Measurements on WS2 (P63/mmc) find a = 3.15, c = 12.3 Å (C7) and a density of 7.5 g/cm³ (C7). With rev-vdW-DF2, we obtain for 2H-WS2 (P63/mmc) an a of 3.170 Å, a c-axis lattice parameter of 12.40 Å, a theoretical density of 7.629 g/cc and an average distance from each atom to its closest neighbor of 2.416 Å.
Experimentally, CaTe (Fm-3m) has an optical gap of 4.1 eV. Calculations on rock-salt CaTe (Fm-3m) with HSEsol yield a theoretical bandgap of 2.17 eV.
Calculations on monoclinic W2Mo2SeS7 (Cm) (+2% (100) biaxial strain) with GFN1-xTB (tight binding) yield an energy relative to the unstrained structure of 8.754 meV atom⁻¹ and an average in-plane normal stress (+ tensile, − compressive) of 3.888 GPa.
As measured, unstrained Ta2O5 (Pmmm) has a volume of 12.73 Å³/atom (diffraction). Calculations on orthorhombic tantalum(V) oxide (Cmmm) (-1.6% (001) biaxial strain) with MACE-MPA-0+D3(BJ) (machine-learned potential) yield an atomic volume of 13.6 Å³/atom.
With HSE03, we obtain for RuTaO4 (Cmmm) a magnetic moment per atom of 0.17 μB/atom.
Calculations on cubic FeCoZnSi (F-43m) with BLYP yield a magnetic moment per atom of 0.93 μB/atom.
Calculations on orthorhombic YCrGe2 (Cmcm) with PBE yield a theoretical bandgap of 0.00 eV.
As measured, Ni2MnSn (Fm-3m) has a saturation moment per atom of 1.02 μB. Calculations on Heusler Ni2MnSn with PBEsol yield a magnetic moment per atom of 0.99 μB/atom.
Calculations on rhombohedral SrPbSbI (R3m) with r²SCANh yield a theoretical bandgap of 1.83 eV.
With PBEsol, we obtain for hexagonal InGaO3 (pressurized to 1.5 GPa) a hole eff. mass (directional harmonic avg.) of 1.570 m_0.
In experiments on Cu (Fm-3m), the C44 is 75.4 GPa (fcc). With r2SCAN, we obtain for copper a second-order elastic constant C44 of 91.42 GPa.
Calculations on orthorhombic Mg2SnTiO6 (Pmm2) with SevenNet-l3i5+D3(BJ) (machine-learned potential) yield a formation enthalpy of -2.28 eV atom⁻¹.
With r2SCAN, we obtain for Ti4Nb2C3N3 (Pm) (+1.6% biaxial strain in the (001) plane, other dimensions held) an average distance from each atom to its closest neighbor of 2.168 Å, a d_min(C–first shell) of 2.138 Å and a maximum distance from C to its first-shell neighbors of 2.212 Å.
Calculations on monoclinic In2GaAs2Sb (Cm) ((100) in-plane biaxial strain of +1.6%, no out-of-plane cell relaxation) with PBEsol yield an energy relative to the unstrained structure of 5.369 meV atom⁻¹ and an average in-plane normal stress (+ tensile, − compressive) of 1.890 GPa.
Calculations on tetragonal K4PtNiH4 (P4/mmm) with PBE yield an incompressibility of 18 GPa.
With MACE-MPA-0 (machine-learned potential), we obtain for Nb3Si4C5Ge2 (Cm) a softest optical mode frequency at q = 0 (negative if unstable) of 78.53 cm^-1.
With MACE-MPA-0 (machine-learned potential), we obtain for tetragonal LaYSc2O6 (I-42m) a formation enthalpy of -3.57 eV atom⁻¹.
With LDA, we obtain for an atomically thin sheet of molybdenum(IV) sulfide (under an in-plane biaxial strain of -1.2%) a softest optical mode frequency at q = 0 (negative if unstable) of 292.8 cm^-1.
Calculations on tetragonal ordered Sn0.5Ge0.5O (P4/nmm) (+1.6% (001) biaxial strain) with LDA yield an atomic volume of 15.0 Å³/atom.
Calculations on an atomically thin sheet of zirconium(II) iodide with HSE06@PBE yield an electron affinity χ of 3.35 eV.
When unstrained TiN (Fm-3m) is measured, the volume is 9.49 Å³/atom (diffraction). Calculations on rock-salt TiN (Fm-3m) (-1.5% biaxial strain in the (001) plane) with MEAM (force field) yield an atomic volume of 9.3 Å³/atom.
With PBE, we obtain for hexagonal BaLu2Hf (P-6m2) (remark: doubtful: it includes the strain energy of another functional's geometry) a formation enthalpy of 0.27 eV atom⁻¹.
Calculations on SrZrO3 (P4/mbm) with PBEsol yield a speed of sound (shear waves, polycrystal) of 4.165 km s⁻¹ and a Debye temperature Θ_D from the average sound velocity of 574.4 K.
With Stillinger-Weber (force field), we obtain for Cd2SSe (R3m) (-1% biaxial strain in the (0001) plane) an energy relative to the unstrained structure of 2.089 meV atom⁻¹ and an average in-plane normal stress (+ tensile, − compressive) of -1.293 GPa.
Calculations on monoclinic BiSbSe3 (C2/m) with HSE06 yield a theoretical smallest direct gap of 0.985 eV.
With SevenNet-0 (machine-learned potential), we obtain for trigonal ordered Mg0.5Zn0.5Se (P3m1) an atomic volume of 25.3 Å³/atom.
With PBEsol, we obtain for orthorhombic ZrPtSi2 (Pmc21) a formation enthalpy of -0.66 eV atom⁻¹.
Calculations on rhombohedral TiSi6C7 (R3m) (+0.75% (0001) biaxial strain) with MACE-MPA-0 (machine-learned potential) yield an atomic volume of 11.1 Å³/atom.
With PBE, we obtain for tetragonal BaSrTiSnO6 (P4mm) (remark: doubtful: it includes the strain energy of another functional's geometry) a formation enthalpy of -2.62 eV atom⁻¹.
With PBEsol, we obtain for tetragonal Pb2HfSnO6 (P4/mmm) an average electron effective mass of 0.28 m_0.
With SevenNet-0 (machine-learned potential), we obtain for orthorhombic Co2PtMn (Pmmm) (remark: not the ground state; doubtful: it relaxed to a cell whose proportions differ from the given one's by over 8%) a formation enthalpy of -0.04 eV atom⁻¹.
With LDA, we obtain for a sheet of HfMoSe10 an average distance from each atom to its closest neighbor of 2.504 Å, a distance between the outermost atomic planes of 4.695 Å, an a of 3.545 Å, a lattice parameter b of 12.16 Å and a Mo-site bond length averaged over the 8 nearest neighbours of 2.594 Å.